Within r²SCAN, Na2MnSiSe4 (P-4) (+1% biaxial strain in the (100) plane) is found to have a maximum local spin moment of 4.369 μ_B, a ΔE vs. the undeformed cell of 0.622 meV per atom and an average in-plane stress (tensile positive) of 0.468 GPa. F3Pu (P6_3/mmc) (uniaxially strained by +2.4% along [11-20], zero transverse strain) was studied in GGA-PBEsol, where its maximum local spin moment equals 4.410 μ_B, its ΔE vs. the undeformed cell equals 4.223 meV per atom and its uniaxial normal stress (compression negative) equals 4.206 GPa. Within PBE0, MnZrF6 (R-3) is found to have a maximum local spin moment of 4.664 μ_B. Within M11, 2H delafossite CrCuO2 (+1.5% biaxial strain parallel to (0001)) is found to have a maximum local spin moment of 2.928 μ_B. In experiments on CrCuO2 (R-3m), the ordered moment is 2.8 μB (for Cr, give or take 0.2, the largest moment of an elliptical helix, at 5 K, by neutron diffraction, on a single crystal). Cu2S5Sr2U (C2/m) (+1% [001] uniaxial strain) was studied in DFT-LDA, where its maximum local spin moment equals 1.720 μ_B. TlMnF3 (Pm-3m) (+1% uniaxial strain along [001]) was studied in B3PW91, where its maximum local spin moment equals 4.605 μ_B. Experimentally, unstrained TlMnF3 (Pm-3m) has an ordered moment of 4.9 μB (for Mn, neutron powder diffraction). K2RuF6 (P-3m1) was studied in HSEsol, where its maximum local spin moment equals 1.645 μ_B. GeMnO2 (Cmc2_1) (-1% biaxial strain parallel to (010)) was studied in LDA+U, where its maximum local spin moment equals 4.572 μ_B. Within DFT-LDA, Cs2MnF4 (I4/mmm) is found to have a maximum local spin moment of 4.809 μ_B. BrErSe (Pmmn) was studied in PBE0-1/3 (remark: not the ground state), where its maximum local spin moment equals 3.005 μ_B. BaFeO6Sb (P312) (AFM, alternating (10-10) planes) was studied in GGA-PBEsol, where its maximum local spin moment equals 2.243 μ_B and its ΔE relative to the FM-initialized calculation equals -15.60 meV per Fe atom. α-O (C2/m) (+2% uniaxial strain along [010]) was studied in PBEsol+SOC, where its maximum local spin moment equals 0.806 μ_B and its maximum magnitude of the site-projected orbital moment equals 0.001 μ_B. Within HSE, BeFe2Si (Fm-3m) (in the CoFe2Si lattice) is found to have a maximum local spin moment of 1.061 μ_B. Ba2CuO6U (I4/mmm) was studied in r²SCAN+SOC, where its maximum local spin moment equals 0.617 μ_B and its maximum magnitude of the site-projected orbital moment equals 0.111 μ_B. RbCoO6I (P312) was studied in r²SCAN, where its maximum local spin moment equals 0.679 μ_B. NiO3Zr (R-3) (in the NiTiO3 lattice) was studied in WC, where its maximum local spin moment equals 1.510 μ_B. Within HSE12, F2OPu2S (I222) is found to have a maximum local spin moment of 4.427 μ_B. CaO6RuSr2 (I4/m) (-1.6% biaxial strain parallel to (001)) was studied in HSE, where its maximum local spin moment equals 1.176 μ_B, its ΔE vs. the undeformed cell equals 5.042 meV per atom and its average in-plane stress (tensile positive) equals -3.831 GPa. Within PBEsol+SOC, CuHfF6 (R-3) is found to have a maximum local spin moment of 0.773 μ_B and a maximum magnitude of the site-projected orbital moment of 0.124 μ_B. Within rev-vdW-DF2, AsF6IrO2 (Cmmm) is found to have a maximum local spin moment of 1.191 μ_B. Within HISS, CdCrGa2Rh4 (P4/mmm) is found to have a maximum local spin moment of 3.256 μ_B. Within HSE, Br2Cr2OS (Pmmn) is found to have a maximum local spin moment of 3.061 μ_B. Within BEEF-vdW, Ca2MnN3 (P-1) is found to have a maximum local spin moment of 0.830 μ_B. Within rev-vdW-DF2, As2CuO6 (P-1) (-1.6% [010] uniaxial strain) is found to have a maximum local spin moment of 0.567 μ_B, a ΔE vs. the undeformed cell of 1.621 meV per atom and a uniaxial normal stress (compression negative) of -2.146 GPa.